First-principles data

Crystal; Space group; System; Method; Result; observed
CS2; Cmce, #64; under biaxial strain of +4.5% in the (010) plane; HSE06+D3; "lattice constant a 6.947 Å; b 5.317 Å; c-axis lattice parameter 9.984 Å; mass per unit volume 1.371 g/cm^3; mean nearest-neighbour distance 1.543 Å; shortest C nearest-neighbour distance 1.543 Å"; "CS2 (Cmce): a = 6.344, b = 5.524, c = 8.997 Å (single crystal, 143 K, single-crystal X-ray diffraction, on the paper's own axes); unstrained CS2 (Cmce): density 1.554 g/cm³"
MnFe2Al3; Cmmm, #65; at p = 4 GPa; PBEsol; "lattice constant a 3.993 Å; b 12.06 Å; c-axis lattice parameter 2.895 Å; mass per unit volume 5.899 g/cm^3; mean nearest-neighbour distance 2.443 Å; shortest Mn nearest-neighbour distance 2.466 Å"; -
SiO2; P21/c, #14; -; PBEsol; "lattice constant a 13.96 Å; b 5.031 Å; c-axis lattice parameter 17.43 Å; mass per unit volume 2.031 g/cm^3; mean nearest-neighbour distance 1.615 Å; β (conventional cell) 105.7 degrees"; SiO2 (α-tridymite): density 2.27 g/cm³ (298 K)
HfZrTi6N8; Fmmm, #69; -; r2SCAN; "lattice constant a 6.132 Å; b 8.669 Å; c-axis lattice parameter 12.25 Å; mass per unit volume 6.824 g/cm^3; mean nearest-neighbour distance 2.126 Å"; -
Mg2Al2Se5; P-3m1, #164; at p = 1 GPa; HSE06+D3; "lattice constant a 3.839 Å; c-axis lattice parameter 15.87 Å; mass per unit volume 4.079 g/cm^3; mean nearest-neighbour distance 2.441 Å; shortest Se nearest-neighbour distance 2.275 Å; longest Se bond length in the first coordination shell 2.717 Å"; Mg2Al2Se5 (P-3m1) at ambient pressure: a = 3.88 Å
NbW2MoS8; Pmm2, #25; -; r2SCAN+D3(BJ); "lattice constant a 3.214 Å; b 12.20 Å; c-axis lattice parameter 5.567 Å; mass per unit volume 6.187 g/cm^3; mean nearest-neighbour distance 2.412 Å; shortest S nearest-neighbour distance 2.404 Å"; -
Nb2GeSe2; R-3m, #166; uniaxial [1-100] strain of -2.4%; r2SCAN+D3(BJ); "lattice constant a 3.568 Å; c-axis lattice parameter 27.28 Å; mass per unit volume 6.787 g/cm^3; mean nearest-neighbour distance 2.575 Å; shortest Se nearest-neighbour distance 2.630 Å; longest Se bond length in the first coordination shell 2.635 Å"; -
ZrCo5NiGe6; Cmm2, #35; -; r2SCAN; "lattice constant a 5.087 Å; b 8.666 Å; c-axis lattice parameter 7.734 Å; mass per unit volume 8.577 g/cm^3; mean nearest-neighbour distance 2.439 Å; shortest Ge nearest-neighbour distance 2.409 Å"; -
Sr2Cu3O5; Cmmm; -; r2SCAN; "lattice constant a 3.922 Å; b 19.38 Å; c-axis lattice parameter 3.476 Å; mass per unit volume 5.604 g/cm^3; mean nearest-neighbour distance 2.053 Å"; a = 3.929 Å (290 K, powder X-ray diffraction, on the paper's own axes)
TiRu4Ge3; I4/mmm, #139; -; r2SCAN; "lattice constant a 4.262 Å; c-axis lattice parameter 12.06 Å; mass per unit volume 10.16 g/cm^3; mean nearest-neighbour distance 2.590 Å"; -
Cu2Au3Sn; Cmmm, #65; -; PBEsol; "lattice constant a 4.154 Å; b 12.23 Å; c-axis lattice parameter 3.801 Å; mass per unit volume 14.39 g/cm^3; mean nearest-neighbour distance 2.729 Å"; -
GeSi5; P-3m1, #164; uniaxial [0001] strain of +2%; r2SCAN; "lattice constant a 3.862 Å; c-axis lattice parameter 19.33 Å; mass per unit volume 2.834 g/cm^3; mean nearest-neighbour distance 2.377 Å; shortest Si nearest-neighbour distance 2.369 Å; longest Si bond length in the first coordination shell 2.427 Å"; -
C28H14O6; P21/c, #14; at p = 8 GPa; r2SCAN+D3(BJ); "lattice constant a 6.175 Å; b 7.274 Å; c-axis lattice parameter 16.61 Å; mass per unit volume 2.026 g/cm^3; mean nearest-neighbour distance 1.174 Å; shortest C nearest-neighbour distance 1.071 Å"; -
Pt3Ge; I4/mcm, #140; at p = 9 GPa; PBEsol; "lattice constant a 5.426 Å; c-axis lattice parameter 7.888 Å; mass per unit volume 18.82 g/cm^3; mean nearest-neighbour distance 2.542 Å"; -
3R-TaS2; -; uniaxial [1-100] strain of +1%; r2SCAN+D3(BJ); "lattice constant a 3.343 Å; c-axis lattice parameter 18.29 Å; mass per unit volume 6.941 g/cm^3; mean nearest-neighbour distance 2.466 Å; shortest S nearest-neighbour distance 2.465 Å; longest S bond length in the first coordination shell 2.477 Å"; "unstrained TaS2 (3-layer polytype, R3m): a = 3.32, c = 17.94 Å (powder X-ray diffraction); unstrained TaS2 (phase not stated): density 6.86 g/cm³"
Pd3Ni13; P-6m2, #187; at p = 5 GPa; PBEsol; "lattice constant a 4.998 Å; c-axis lattice parameter 8.147 Å; mass per unit volume 10.20 g/cm^3; mean nearest-neighbour distance 2.448 Å; shortest Pd nearest-neighbour distance 2.500 Å; longest Pd bond length in the first coordination shell 2.546 Å"; -